Within PW91, Ge$_{2}$N$_{2}$O in #36 is found to have a m$_{h}$* (harmonic average over directions) of 1.492 mₑ.
beryllium in #194 was studied in DFT-PBEsol, where its a-axis lattice constant equals 2.255 Å, its c lattice constant equals 3.567 Å, its density equals 1.905 g/cm3 and its average nearest-neighbour interatomic distance equals 2.208 Å. As measured, it has a = 2.28, c = 3.58 Å (hcp, 298 K) and a density of 1.85 g/cm³ (at STP).
Within SevenNet-0 (machine-learned potential), PdAuAg$_{6}$ in #123 (uniaxially strained by -1% along [001]) is found to have a mean atomic volume of 17.7 A^3/atom.
Within HSE06@PBE, SnSiO$_{4}$ in #20 (uniaxially strained by +1.6% along [100]) is found to have a theoretical bandgap energy of 4.72 eV.
Within DFT-PBE, TiTaRu$_{2}$ in #225 (at 12 GPa) is found to have a mean atomic volume of 14.6 A^3/atom.
Within PBE0@PBE, a two-dimensional structure of In$_{6}$Se$_{5}$S (remark: doubtful) is found to have a VBM depth below vacuum of 6.78 eV.
Pb$_{2}$AlNbO$_{6}$ in #123 ((110) plane strained biaxially by +2.4%) was studied in DFT-PBEsol, where its strain energy per atom equals 13.66 meV per atom and its ⟨σ$_{∥}$⟩ (tension positive) equals 7.557 GPa.
Within PET-MAD-S 1.6 (machine-learned potential), Pb$_{3}$SiGe$_{4}$ in #215 (constrained to the Sn$_{3}$SiGe$_{4}$ lattice) is found to have a Hill-averaged shear modulus G$_{H}$ of 21.85 GPa, a Hill Young's modulus E$_{H}$ of 59.43 GPa, an elastic stiffness c11 of 91.20 GPa, an elastic stiffness c12 of 60.65 GPa and an elastic stiffness c44 of 27.77 GPa.
Within DFT (r2SCAN), ThNi$_{2}$ in #227 is found to have a mean atomic volume of 16.0 A^3/atom. Experimentally, ThNi2 (P6/mmm) has a volume of 17.47 Å³/atom (diffraction).
Within DFT (r2SCAN), Sn$_{2}$GeC$_{2}$ in #44 (remark: doubtful: the cells may differ in a second way, such as a distortion that only some of them made, so their differences needn't come from the stated change) is found to have a mean atomic volume of 19.3 A^3/atom.
CoWP in #62 was studied in PET-MAD-S 1.6 (machine-learned potential), where its mean atomic volume equals 12.0 A^3/atom.
Within DFT-PBE, cubic calcium stannate is found to have a m$_{e}$* of 0.20 mₑ.
ScIn3N4 in Cm (+2.4% biaxial strain in the (001) plane) was studied in DFT (r2SCAN), where its m$_{e}$* equals 0.14 mₑ.
Within HSE06@PBE, a two-dimensional structure of tungsten diselenide is found to have a theoretical lowest direct bandgap of 2.214 eV.
Within EAM (force field), Pd$_{2}$CoNi in #187 is found to have a mean atomic volume of 13.2 A^3/atom.
Within DFT-PBEsol, Ca2TiSnO6 in P4/mmm is found to have a mean atomic volume of 12.2 A^3/atom.